DFT results

cadmium chromium sulfide thiospinel by SCAN => ΔH_f -1.0 eV atom⁻¹
hexagonal lanthanum oxide by optB88-vdW => V/N 16 A^3/atom [observed: La2O3 (Ia-3): volume 18.62 Å³/atom (diffraction)]
hexagonal perovskite Ba5Nb4O15 by r2SCAN => ΔH_f -3.2 eV atom⁻¹
CuB2O4 (space group I-42d) by PBE0 => static dielectric constant 6 [observed: static permittivity 5.3 (tetragonal, ceramic, 293 K, terahertz time domain spectroscopy)]
iridarsenite (IrAs2) (space group P21/c), on the r2SCAN structure by LC-ωPBE => computed electronic band gap 5.5 eV [observed: optical gap 1.0 eV (298 K, approximate)]
δ-tantalum nitride by optB88-vdW => V/N 11 A^3/atom [observed: TaN (P6/mmm): volume 11.31 Å³/atom (diffraction)]
uranium dioxide (space group Fm-3m) by revPBE+D3 => ΔH_f -3.1 eV atom⁻¹ [observed: formation enthalpy -1085 kJ/mol (uraninite, 298.15 K, combustion calorimetry)]
calcite calcium carbonate (space group R-3c) by revPBE+D3 => elastic tensor component C33 80.1 GPa, elastic tensor component C44 33.6 GPa, elastic tensor component C66 45.3 GPa [observed: C33 83.1 GPa (calcite, single crystal, 298 K), C44 32.69 GPa (calcite, single crystal, 300 K), C66 43.3 GPa (calcite, single crystal)]